Simulation summary

- SnGe (space group F-43m): DFT (PBEsol) ρ 5.575 g/cm3, mean distance to the closest neighbouring atom 2.645 Å, lattice parameter a 6.109 Å, minimum nearest-neighbour distance for Sn 2.645 Å
- vanadium (space group Im-3m): DFT (PBEsol) ρ 6.532 g/cm3, mean distance to the closest neighbouring atom 2.562 Å, lattice parameter a 2.959 Å, mean distance between the vanadium site and the 8 closest atoms 2.562 Å; vs experiment: density 6.1 g/cm³ (bcc), a = 3.04 Å (bcc, 298 K)
- Li2BiVS6 (space group R-3): DFT (PBEsol) ρ 4.034 g/cm3, mean distance to the closest neighbouring atom 2.361 Å, lattice parameter a 6.271 Å, lattice constant c 16.90 Å, mean distance between the vanadium site and the 6 closest atoms 2.308 Å
- PbTiSe3 (space group R3m): rev-vdW-DF2 ρ 6.562 g/cm3, mean distance to the closest neighbouring atom 2.667 Å, lattice parameter a 3.744 Å, lattice constant c 30.77 Å, mean distance between the selenium site and the 3 closest atoms 2.660 Å
- Li4Au2CdSn (space group R3m): DFT (PBEsol) ρ 8.197 g/cm3, mean distance to the closest neighbouring atom 2.752 Å, lattice parameter a 4.535 Å, lattice constant c 22.27 Å, mean distance between the cadmium site and the 14 closest atoms 2.965 Å
- TiMo (space group Cmmm): DFT-LDA ρ 7.968 g/cm3, mean distance to the closest neighbouring atom 2.606 Å, lattice parameter a 3.103 Å, unit-cell edge length b 4.612 Å, lattice constant c 4.188 Å, minimum nearest-neighbour distance for Mo 2.606 Å
- NbSi (space group Cmmm): DFT (PBEsol) ρ 6.506 g/cm3, mean distance to the closest neighbouring atom 2.584 Å, lattice parameter a 3.518 Å, unit-cell edge length b 4.638 Å, lattice constant c 3.785 Å, mean distance between the niobium site and the 12 closest atoms 2.829 Å
- ordered Al0.5Ga0.5N (space group Pmc2_1): DFT (PBEsol) ρ 4.745 g/cm3, mean distance to the closest neighbouring atom 1.905 Å, lattice parameter a 3.148 Å, unit-cell edge length b 5.441 Å, lattice constant c 5.097 Å, mean distance between the aluminum site and the 4 closest atoms 1.894 Å
- α-quartz germania (space group P3_221): DFT (PBE) ρ 4.031 g/cm3, mean distance to the closest neighbouring atom 1.766 Å, lattice parameter a 5.089 Å, lattice constant c 5.766 Å, mean distance between the germanium site and the 4 closest atoms 1.768 Å; vs experiment: density 4.228 g/cm³ (α-quartz type, 298 K), a = 4.987, c = 5.652 Å (alpha-quartz type, 300 K, diffraction)
- GaAlP2 (space group P-4m2): DFT (PBEsol) ρ 3.246 g/cm3, mean distance to the closest neighbouring atom 2.361 Å, lattice parameter a 3.859 Å, lattice constant c 5.450 Å, mean distance between the phosphorus site and the 4 closest atoms 2.362 Å
- indium (space group C2/m): DFT (PBEsol) ρ 7.430 g/cm3, mean distance to the closest neighbouring atom 3.041 Å, lattice parameter a 3.270 Å, unit-cell edge length b 5.440 Å, lattice constant c 3.041 Å, lattice angle β of the conventional cell 108.4 degrees; vs experiment: In (A6, I4/mmm): density 7.31 g/cm³ (298 K)
- tricopper silicide (space group Fm-3m): DFT (PBEsol) ρ 7.808 g/cm3, mean distance to the closest neighbouring atom 2.472 Å, lattice parameter a 5.709 Å, mean distance between the copper site and the 8 closest atoms 2.472 Å
- BaAl2ZrO6 (space group R32): DFT (PBEsol) ρ 5.801 g/cm3, mean distance to the closest neighbouring atom 1.996 Å, lattice parameter a 5.349 Å, lattice constant c 13.12 Å, mean distance between the barium site and the 3 closest atoms 2.501 Å
- InBNAs (space group P-6m2): PBE+D3(BJ) ρ 4.877 g/cm3, mean distance to the closest neighbouring atom 2.013 Å, lattice parameter a 3.487 Å, lattice constant c 6.936 Å, mean distance between the indium site and the 3 closest atoms 2.013 Å
- Ti2HgC2 (space group P4mm): DFT (PBE) ρ 6.164 g/cm3, mean distance to the closest neighbouring atom 2.111 Å, lattice parameter a 4.010 Å, lattice constant c 5.366 Å, mean distance between the carbon site and the 4 closest atoms 2.096 Å
- MnFeP2 (space group Cm): DFT (PBEsol) ρ 6.539 g/cm3, mean distance to the closest neighbouring atom 2.225 Å, lattice parameter a 10.40 Å, unit-cell edge length b 5.825 Å, lattice constant c 7.782 Å, lattice angle β of the conventional cell 131.9 degrees
- Ca2BiTaO6 (space group P4/mmm): r2SCAN meta-GGA ρ 6.302 g/cm3, mean distance to the closest neighbouring atom 2.212 Å, lattice parameter a 4.212 Å, lattice constant c 8.409 Å, mean distance between the calcium site and the 12 closest atoms 2.980 Å
- AuBS2 (space group Pmc2_1): rev-vdW-DF2 ρ 5.750 g/cm3, mean distance to the closest neighbouring atom 2.031 Å, lattice parameter a 3.057 Å, unit-cell edge length b 4.261 Å, lattice constant c 12.06 Å, mean distance between the gold site and the 5 closest atoms 2.707 Å
- gamma′-TiCo3: DFT (PBEsol) ρ 8.330 g/cm3, mean distance to the closest neighbouring atom 2.511 Å, lattice parameter a 3.551 Å, mean distance between the titanium site and the 12 closest atoms 2.511 Å; vs experiment: a = 3.571 Å (diffraction)
- LiMg14Hf (space group Amm2): DFT (PBEsol) ρ 2.473 g/cm3, mean distance to the closest neighbouring atom 3.084 Å, lattice parameter a 10.08 Å, unit-cell edge length b 6.394 Å, lattice constant c 10.95 Å, mean distance between the hafnium site and the 12 closest atoms 3.124 Å
- ordered Sc0.5In0.5N (space group R-3m): DFT (PBE) ρ 6.347 g/cm3, mean distance to the closest neighbouring atom 2.288 Å
- silicon-I: DFT (PBE) ρ 2.279 g/cm3, mean distance to the closest neighbouring atom 2.369 Å, lattice parameter a 5.470 Å, mean distance between the silicon site and the 4 closest atoms 2.369 Å; vs experiment: density 2.328 g/cm³ (cubic, 300 K), a = 5.43 Å (diamond, 300 K)
- ordered Ge0.5Sn0.5O2 (space group Pmmm): DFT (PBEsol) ρ 6.485 g/cm3, mean distance to the closest neighbouring atom 1.953 Å, lattice parameter a 3.060 Å, unit-cell edge length b 6.512 Å, lattice constant c 6.560 Å, mean distance between the tin site and the 6 closest atoms 2.027 Å
- WHfS4 (space group P-3m1): PBE+D3(BJ) ρ 7.038 g/cm3, mean distance to the closest neighbouring atom 2.478 Å, lattice parameter a 3.323 Å, lattice constant c 24.20 Å, mean distance between the hafnium site and the 6 closest atoms 2.511 Å